Q: What does LDA give for AlInSiS in Cc (remark: doubtful: it includes the strain energy of another functional's geometry)?
A: The formation energy from the elements is -0.30 eV per atom.

Task: estimate the HISS+SOC result for zinc telluride in #160.
Answer: computed energy band gap 2.32 eV
Experimentally, ZnTe (zinc blende, F-43m) has a band gap of 2.25 eV.

Q: What does r²SCAN give for aluminium nitride in #160 (uniaxial strain ε = -0.8% along [0001]) (remark: without LO-TO splitting)?
A: The highest-frequency Γ mode without LO–TO splitting is 884 cm-1.
Experiment gives AlN (F-43m) a highest zone-centre phonon of 646 cm⁻¹ (film, infrared spectroscopic ellipsometry).

Task: estimate the r²SCAN result for ScAl2N3 in I-4m2 (at 2.5 GPa).
Answer: (V − V0)/V0 -1.303 %

Task: estimate the r²SCAN result for Ti₃CoRh₂ in #123 (remark: doubtful).
Answer: mean density of states in a window of roughly ±0.2 eV centred on EF 0.757 states/eV per atom, degree of spin polarisation around EF -0.27 % and largest local magnetic moment (spin contribution) 1.467 μB

Q: What does r²SCAN give for barium fluorogermanate in #166?
A: The lowest optical-branch frequency at the BZ center (negative for an imaginary mode) is -45.50 cm-1.

Q: What does BEEF-vdW give for molybdenum hemicarbide in #164 (remark: without LO-TO splitting)?
A: The highest-frequency Γ mode without LO–TO splitting is 589 cm-1.

Task: estimate the HSE06 result for Cs₂AgAuTe₂ in #187 (uniaxial strain ε = -1% along [0001]).
Answer: computed Eg (direct) 0.298 eV, E(ε) − E(0) 0.358 meV per atom and uniaxial stress (+ tensile, − compressive) -0.305 GPa

Q: What does r²SCAN give for BeS in P42/mnm (+1.5% biaxial strain in the (001) plane)?
A: The E(ε) − E(0) is 3.557 meV per atom and the average in-plane normal stress (+ tensile, − compressive) is 2.580 GPa.

Q: What does HSE06 give for CsRbH₂I₄ in #97?
A: The computed Eg (direct) is 4.713 eV.

Q: What does PET-OMAD-S (machine-learned potential) give for BeAg₂HfTe₃Se in #1?
A: The volume is 27.7 Å³ per atom.

Q: What does MS0 give for CaLa₂InS in #123?
A: The mean density of states in a window of roughly ±0.2 eV centred on EF is 0.491 states/eV per atom.

Task: estimate the HSE06 result for nickel(II) stannate in #148.
Answer: formation energy from the elements -1.56 eV per atom

Task: estimate the MVS result for SbTaO₄ in #36.
Answer: harmonic average of the effective mass of holes over crystal directions 2.286 mₑ

Q: What does GW (G0W0@HSE06) give for SrMgO₂ in #141?
A: The computed energy band gap is 5.77 eV.

Q: What does SevenNet-l3i5 (machine-learned potential) give for PdAuCu in #107?
A: The lowest optical-branch frequency at the BZ center (negative for an imaginary mode) is 106.9 cm-1.

Q: What does PBEsol give for Mg₂SSe in #166 (5 GPa)?
A: The computed energy band gap is 2.02 eV.

Q: What does r²SCAN give for CoB in Cmcm?
A: The mean density of states in a window of roughly ±0.2 eV centred on EF is 0.326 states/eV per atom, the average vF is 3.291 10⁵ m/s, the G_VRH is 165.8 GPa, the VRH Young's modulus is 424.1 GPa, the Poisson's ratio (Voigt–Reuss–Hill average) is 0.280 and the longitudinal wave speed cL in a polycrystal is 8.450 km/s.

Q: What does rVV10 give for Cu₂MoBr₆ in #148 ((0001) biaxial strain, ε∥ = +2.4%, ε⊥ = 0)?
A: The net magnetization is 0.22 μ_B/atom.

Task: estimate the HSE06 result for Sr₂MnCdO₂Se₂ in #8.
Answer: formation energy from the elements -1.90 eV per atom

Q: What does PBEsol give for CrIr₂Zn in #65?
A: The computed energy band gap is 0.00 eV.

Q: What does PBEsol give for Cu3Au-type TaIr₃ (2 GPa)?
A: The volume is 14.6 Å³ per atom.
When TaIr3 (Pm-3m) at ambient pressure is measured, the volume is 14.67 Å³/atom (diffraction).

Q: What does r²SCAN give for Ga₄AlN₂Sb₃ in #160?
A: The mean density of states in a window of roughly ±0.2 eV centred on EF is 0.199 states/eV per atom.

Q: What does HSEsol give for CoNi3Pd2 in P3m1?
A: The volume is 12.3 Å³ per atom.